DFT results

When orthorhombic ordered TiGe0.5Si1.5 (C2221, orthorhombic) is calculated with LDA, the bulk modulus B is 153 GPa.
We ran r2SCAN on rhombohedral CaSb2Te4 (R-3m, rhombohedral) and found that its volumetric mass density is 5.52 g/cc, its decomposition energy ΔE_d (compound minus competing phases) is 40 meV per atom and its atomization energy per atom is 2.92 eV per atom.
We ran r2SCAN on tetragonal Co2Fe (P4/mmm, tetragonal) and found that its maximum local magnetic moment is 3.01 Bohr magnetons, its μ_0M is 2.30 T, its spin polarization ratio at the Fermi energy (absolute value) is 62 % and its energy by which FM order is favored over the best competing order is 219 meV per magnetic atom.
We ran a hydrogen-like model (on r2SCAN+rVV10's band mass) on a tellurium-site vacancy (VTe) in rhombohedral arsenic telluride (remark: a hydrogen-like estimate) and found that its DD-RSH-CAM energy separation between the deepest anion vacancy level and the nearer band edge is 0.00 eV and its depth of the defect donor level below the conduction band edge (DD-RSH-CAM functional) is 0.00 eV.
When the (221) surface of La5Si4 (P41212) is calculated with r2SCAN, the surface formation energy is 0.97 J/m².
We ran r2SCAN+rVV10 on a neutral zinc-site vacancy (VZn) in orthorhombic Zn5Ag5Ca2 (Pmmm, orthorhombic) and found that its total magnetic moment difference (cell with one vacancy minus perfect cell) is 0.00 Bohr magnetons.
We ran HSE06 on tetragonal CrAl6Ca4O16 (I-4, tetragonal) and found that its total magnetic moment per atom is 0.00 μB per atom.
When the (100) orthorhombic CaCs2Te2 surface (Ibam, orthorhombic) is calculated with r2SCAN, the surface formation energy is 0.22 J/m².
We ran HSE06 on monoclinic silver dimolybdate and found that its calculated smallest direct gap is 3.23 eV and its calculated E_g (with SOC) is 3.14 eV. In experiments on Ag2Mo2O7 (P-1), the smallest direct gap is 2.71 eV (diffuse reflectance) and the band gap is 2.63 eV (diffuse reflectance).
When ottemannite tin sesquisulfide is calculated with DD-RSH-CAM with spin-orbit coupling, the calculated E_g^dir − E_g (DD-RSH-CAM) is 0.06 eV.
When MgZn3O4 (Cm) is calculated with a search for surface states (r2SCAN), the calculated surface band gap is 1.61 eV.
We ran r2SCAN+rVV10 on the (20-1) monoclinic TiZr2N2 surface (C2/m, monoclinic) and found that its surface formation energy is 1.95 J/m².
When silicon is calculated with r2SCAN, the calculated smallest direct gap is 2.74 eV. Experiment gives it a smallest direct gap of 3.4 eV (298 K, at Γ).
When hexagonal Al3Zr4 (P6/mmm, hexagonal) is calculated with r2SCAN, the bulk modulus B is 112 GPa.
We ran r2SCAN on monoclinic CuBF5 (C2/c, monoclinic) and found that its Wulff shape elongation is 3.17, its flatness of the equilibrium crystal shape is 1.25, its Wulff area fraction of the main facet family is 67 %, its average surface energy γ_avg of the Wulff particle is 0.244 J/m², its ΔE_f (5 nm particle) is -2.503 eV per atom and its sphericity (Wulff construction) is 0.75.
We ran r2SCAN+rVV10 on a neutral tellurium-site vacancy (VTe) in orthorhombic MnBa2Te3 (Pnma, orthorhombic) (at the Te-rich extreme) and found that its defect formation enthalpy ΔH_f is 3.95 eV.